With r2SCAN, we obtain for the (11-20) surface of MgSnO3 (space group R3c) a surface energy σ of 1.78 J m-2.
Calculations on monoclinic CdCrO$_5$P (space group C2/c, monoclinic) with r2SCAN+U yield a mean atomic volume of 11.2 Å^3/atom.
With r2SCAN, we obtain for tetragonal La$_2$O$_6$W (space group I-42m, tetragonal) a mean atomic volume of 16.6 Å^3/atom. In the lab, La2O6W (Pmn21) shows a volume of 15.04 Å³/atom (298 K, diffraction).
Calculations on monoclinic (C$_6$H$_{16}$O$_2$N$_2$)(HI$_2$O$_6$)(IO$_3$) (space group P2$_1$, monoclinic) with diffusion Monte Carlo on cohesion (with LDA's fixed nodes) yield a DMC cohesive energy of 3.70 eV per atom.